Computed values

AgCuS [Cmcm] by r²SCAN -> V/N 18.3 Å3/atom [observed: volume 18.00 Å³/atom (diffraction)]
Ga2Al2SnO8 [C2/m], -1% (001) biaxial strain by SevenNet-0 (machine-learned potential) -> V/N 11.2 Å3/atom
Ni2Au2In3Sn3 [P3m1], +1.6% (10-10) biaxial strain by SevenNet-l3i5 (machine-learned potential) -> V/N 21.9 Å3/atom
In2AlAs3 [Cc], -1% (010) biaxial strain by PBEsol -> V/N 25.9 Å3/atom